Calculations on potassium hexafluoroaluminate in R-3 with DFT (r2SCAN) yield a magnetic moment of 0.0 μB/atom.

With r2SCAN+rVV10, we obtain for Sn2P2S6 in R-3 a volume of 24 Å³/atom. In the lab, Sn2P2S6 (P21/c) shows a volume of 22.66 Å³/atom (diffraction).

With DFT (r2SCAN), we obtain for lithium tetrafluoroaluminate in P4/mmm a formation energy of -3.5 eV/atom.

Calculations on KBrCl4 in I4/mcm with r2SCAN+rVV10 yield a density of 2.50 g/cm³, an energy above competing phases of 61 meV/atom and a cohesive energy of 2.12 eV/atom.

Calculations on Tl2PbZrS4 in C2/c with hybrid DFT (HSE06) yield a calculated band gap of 1.5 eV.

With r2SCAN, of the electrons alone, we obtain for ordered Ba0.5Ca0.5Mg2Bi2 in P2/m a refractive index of 3.275 and a birefringence of 0.025.

Calculations on LuMgPd2 in Fm-3m (wavelength: 633, thickness: 10) with DFT (PBEsol) yield a mean absorption of a small sphere in water from 700 to 1350 nm of 2.6 μm² per μm³ and a mean ε2 of the transitions between bands from 800 to 2500 nm of 11.9.

With DFT (PBEsol), we obtain for La3BeCl3 in Pm-3m a phonon-limited resistivity at 300 K along the best direction of 60.12 μΩ cm, a ratio of the highest to the lowest resistivity by direction of 1.00, a phonon-limited resistivity at 77 K by Ziman's formula of 10.39 μΩ cm, a rise of the phonon-limited resistivity with temperature at 300 K of 0.37 % per K, a Drude lifetime of the electrons at 300 K of 27.0 fs and a plasma energy in PBEsol of 1.74 eV.

Calculations on CaMg(PO4)F in C2/c with DFT (r2SCAN) yield a volume of 11 Å³/atom.

Calculations on BaAg4Te3 in Cm with r2SCAN+rVV10 yield a density of 7.03 g/cm³ and a cohesive energy of 3.37 eV/atom.

With r2SCAN+D4, we obtain for lithium hydroxide in P4/nmm a magnetic moment of 0.0 μB/atom.

Calculations on Li2IrPd in Pmm2 with DFT (r2SCAN) yield a formation energy of -0.3 eV/atom.

Calculations on Cs5LaTe8 in I-4 with hybrid DFT (HSE06) yield a calculated band gap of 1.3 eV.

With DFT (r2SCAN), we obtain for barium monoxide in P63/mmc a density of 5.12 g/cm³ and a cohesive energy of 5.16 eV/atom. Experimentally, BaO (Fm-3m) has a cohesive energy of 5.09 eV per atom. Experimentally, BaO (rock salt, Fm-3m) has a density of 5.992 g/cm³ (298 K, X-ray density).

Calculations on lead sulphide in P63/mmc with DFT (r2SCAN) yield a volume of 27 Å³/atom. Experimentally, PbS (Fm-3m) has a volume of 25.98 Å³/atom (200 K, diffraction).

Calculations on HgIn2Se4 in Pc with r2SCAN+rVV10 yield a hole mass in the heaviest direction of 1.42 mₑ, a holes' distance to the next band at their edge of 0.04 eV, an electrons' least distance to the next band, among the states near their edge of 0.84 eV, a holes' least distance to the next band, among the states near their edge of 0.00 eV, a distance from the electrons' edge to the other spin's of 0.00 eV and a distance from the holes' edge to the other spin's of 0.00 eV.

Calculations on Na2LiAgTe2 in Pmc21 with r2SCAN+rVV10 yield a density of 4.79 g/cm³, an energy above competing phases of 30 meV/atom and a cohesive energy of 2.88 eV/atom.

With optB86b-vdW, we obtain for demicheleite-(Cl) (bismuth sulfide chloride) a formation energy of -0.8 eV/atom. In experiments on it, the formation enthalpy is -208 kJ/mol (give or take 0.023, at 298 K, from decomposition pressures).

With r2SCAN+rVV10, we obtain for Cu5AuTa2Se8 in P-42m a lowest optical vibration at Γ of 30 cm⁻¹ and a highest vibration at Γ, with the longitudinal shift of 279 cm⁻¹.

Calculations on YThP2 in P4/mmm with phonons alone in r2SCAN, at 300 K yield a mean free path of electrons at 300 K in r2SCAN of 12.9 nm.

Calculations on CeOs2 in Fd-3m with DFT (r2SCAN) yield a volume of 18 Å³/atom.

With DFT (PBE), we obtain for LuSeCl in P21/m a volume of 34 Å³/atom.

With DFT (r2SCAN), we obtain for BaPtGa in P213 a mean absorption of a small sphere in water from 700 to 1350 nm of 9.2 μm² per μm³ and a mean absorption of a small sphere in water from 400 to 700 nm of 17.3 μm² per μm³.

With DFT (r2SCAN), we obtain for BeB2C2 in Pmc21 an electronic permittivity of 7.58, a lowest optical vibration at Γ of 143 cm⁻¹ and a highest vibration at Γ, with the longitudinal shift of 1349 cm⁻¹.

With HSE06+D3, we obtain for alpha-titanium nitride iodide in Pmmn a calculated band gap of 0.5 eV.

With r2SCAN, for the best-conducting or the mean polarisation, we obtain for CaPtGa in Pnma an energy of the lowest plasmon for the best-conducting or the mean polarisation of 12.05 eV.

Calculations on RuOsBeO in P3m1 with DFT (r2SCAN) yield a calculated band gap of 0.0 eV.

With r2SCAN+D4, we obtain for bromine azide in Pmc21 a magnetic moment of 0.0 μB/atom.

Calculations on GdFe2H6 in F-43m with hybrid DFT (HSE06) yield a largest atomic moment of 6.92 μB, a magnetisation of 0.64 T and a lead of parallel spins over the best other order of -14 meV per magnetic atom.

With DFT (r2SCAN), we obtain for Ca13Mg8Te7O42 in R3 an electronic permittivity of 3.43, a lowest optical vibration at Γ of 39 cm⁻¹, a highest vibration at Γ, with the longitudinal shift of 784 cm⁻¹ and a mean frequency of the polar vibrations of 112 cm⁻¹.

With DFT (LDA), we obtain for W4Os in I4/m a depth of absorption at 30.4 nm by TDDFT of 12.9 nm, a depth of absorption at 58.4 nm by TDDFT of 4.9 nm, a reflectance at 30.4 nm by TDDFT of 0.91 % and a reflectance at 58.4 nm by TDDFT of 45.6 %.

Calculations on K2CaSnTe4 in I-42m with r2SCAN+rVV10 yield a calculated band gap of 1.3 eV.